silver orthoborate-II
functional: r2SCAN
density ρ: 6.25 g cm⁻³
E_coh: 4.32 eV/atom

Na2TlInF6 [Pc]
functional: HSE06
calculated direct band gap: 5.76 eV

RbNbB2O6 [R-3m, rhombohedral]
functional: r2SCAN
V/N: 13.2 Å³ per atom
experiment: RbNbB2O6 (Pc): volume = 13.71 Å³/atom (diffraction)

Sn6Rh5Ti4 [R-3m, rhombohedral]
functional: r2SCAN
V/N: 19.6 Å³ per atom

CaNi2Si2 [I4/mmm]
functional: PBE
density ρ: 4.59 g cm⁻³
decomposition energy ΔEd (compound minus competing phases): -73 meV atom⁻¹
E_coh: 4.75 eV/atom
total DOS at the Fermi energy: 0.58 per eV per atom

FeCuTlS2 [Cc, monoclinic]
functional: r2SCAN
density ρ: 6.45 g cm⁻³
decomposition energy ΔEd (compound minus competing phases): 85 meV atom⁻¹
E_coh: 3.70 eV/atom

BeCaAsH [P3m1, trigonal]
functional: diffusion Monte Carlo on cohesion (with LDA's fixed nodes)
E_coh (DMC): 3.44 eV/atom

K4BeAs2 [R-3m]
functional: HSE06
ΔEf: -0.47 eV/atom

C8H6O4S2 [P-1, triclinic]
functional: r²SCAN+D4
calculated direct band gap: 1.58 eV

GaReRu2 [Fm-3m, cubic]
functional: r2SCAN
bulk modulus: 272 GPa

Mn5Sr3As4Se2 [Cm, monoclinic]
functional: r²SCAN+rVV10
ΔEf: -1.06 eV/atom

Ti2EuSrO6 [Cmmm, orthorhombic]
functional: r2SCAN
V/N: 11.9 Å³ per atom

VAgRb2S4 [Fddd, orthorhombic]
functional: r²SCAN+rVV10
ΔEf: -1.12 eV/atom

CaMoF3 [Pm-3m]
functional: r2SCAN
calculated Eg: 0.08 eV

kuksite (Pb3Zn3TeO14P2)
functional: DD-r²SCANH with spin-orbit coupling
calculated Eg: 5.53 eV
experiment: band gap = 4.9 eV (trigonal)

LuSF [R-3m, rhombohedral]
functional: HSE06
ΔEf: -3.11 eV/atom

PtLaGe [I4_1md, tetragonal]
functional: r2SCAN
electron-phonon resistivity at 300 K: 120.2 μΩ·cm

KCuFeF6 [P4/nmm]
functional: r²SCAN+U
V/N: 14.0 Å³ per atom

Ni3Ge2Si [P6_3/mmc, hexagonal]
functional: r2SCAN
shear elastic modulus: 53 GPa
Young modulus: 145 GPa

Nb2CuAcO7 [P4/mmm, tetragonal]
functional: HSE06
calculated Eg: 1.57 eV

AgBiI4 [Imma]
functional: PBE
density ρ: 5.36 g cm⁻³
decomposition energy ΔEd (compound minus competing phases): 39 meV atom⁻¹
E_coh: 2.09 eV/atom

GaZn2SbN4 [Pmn2_1, orthorhombic], gap: HSE06, wavelength: 589, thickness: 500
functional: r²SCAN+D4 with independent particles and HSE06's gap
high-frequency dielectric constant ε∞ in the independent-particle approximation: 5.73

CaSn [Cmcm]
functional: r2SCAN
V/N: 30.3 Å³ per atom

CdAu2Sm2H2 [P4/mbm, tetragonal]
functional: r2SCAN
remark: 4f moments left out
net spin moment: 0.00 Bohr magnetons per atom